Simulation summary

| Formula | Symmetry | Case | lab value | Theory | Remark | Result |
|---|---|---|---|---|---|---|
| tetragonal TiGe | P4/mmm, #123 | - | - | rev-vdW-DF2 | - | density of states within about 0.2 eV of the Fermi level 0.822 states/eV per atom |
| orthorhombic WCoCu | Imm2, #44 | - | - | HSE06 | without LO-TO splitting | highest zone-center phonon 272 cm-1 |
| Mg2Cu2AsP | Imma | - | - | LDA | - | theoretical band gap 0.0 eV |
| monoclinic GaBN2 | Cm, #8 | - | - | PBEsol | - | volume 8 Å³/atom |
| tetragonal RuCu | P4mm, #99 | - | - | HSE06 | - | volume 13 Å³/atom |
| Cd3PClI2 | Pm | - | - | MS-PBEl | - | volume 37 Å³/atom |
| tetragonal ScRhAu2 | P4/mmm, #123 | +3% [110] uniaxial strain, lateral dimensions fixed | - | HSE06 | without LO-TO splitting | highest zone-center phonon 210 cm-1 |
| trigonal InPCl6 | P312, #149 | - | - | vdW-DF-cx | - | formation energy -1.0 eV/atom |
| cubic CsInBr3 | Fm-3m, #225 | - | - | HSE06 | doubtful: it includes the strain energy of another functional's geometry | formation energy -1.4 eV/atom |
| cubic AgAlSn | F-43m, #216 | - | - | PBEsol | doubtful: two programs disagree under PBEsol | electron-phonon coupling constant λ 0.632 |
| cubic SrY2O4 | Fd-3m, #227 | - | SrY2O4 (Pnma): band gap 6.1 eV (vacuum-ultraviolet reflectance) | PBEsol | - | theoretical smallest direct gap 4.029 eV |
| cubic MgYAuGa | F-43m, #216 | ε_[110] = +2%, uniaxial | - | MACE-MPA-0 (machine-learned potential) | - | energy relative to the unstrained cell 1.924 meV/atom; uniaxial stress, positive in tension 1.475 GPa |
| monoclinic NaY2AgSe4 | P2/m, #10 | ε_[010] = -3%, uniaxial | - | HSE06 | - | theoretical band gap 2.3 eV |
| N2O | Pnma | - | - | rVV10 | without LO-TO splitting | highest zone-center phonon 2228 cm-1 |
| hexagonal LaIr3Ni2 | P6/mmm, #191 | - | - | PBEsol | - | bulk modulus 221 GPa |
| CaMg2CdO4 | Cmmm | +1.5% biaxial strain in the (001) plane | - | PBEsol | - | energy relative to the unstrained cell 4.346 meV/atom; mean in-plane stress, positive in tension 3.934 GPa |
| tetragonal W3Fe5 | P4/mmm, #123 | - | - | EAM (force field) | - | volume 13 Å³/atom |
| Na2InGaSe4 | I-4 | at 1.5 GPa | - | HSE06 | - | theoretical band gap 2.6 eV |
| LaSbS2F2 | Pmn21 | +2.25% biaxial strain in the (001) plane, other dimensions held | - | PBEsol | - | energy relative to the unstrained cell 8.170 meV/atom; mean in-plane stress, positive in tension 2.896 GPa |
| monoclinic MnCuP4 | P2/m, #10 | - | - | HSE06 | - | lowest optical phonon at the zone centre (negative if imaginary) 172.4 cm⁻¹ |
| RbNaCdSe2 | I-4m2 | - | - | SevenNet-0+D3(BJ) (machine-learned potential) | - | lowest optical phonon at the zone centre (negative if imaginary) 44.01 cm⁻¹ |
| tetragonal Cu2HgSiS4 | I-42m, #121 | - | - | PBEsol | - | electron effective mass 0.13 m_e |
| rhombohedral KLaSTe | R3m, #160 | - | - | r2SCAN | - | static dielectric constant 12 |
| tetragonal TiTa7 | P4/mmm, #123 | - | - | r²SCAN+rVV10 | - | volume 18 Å³/atom |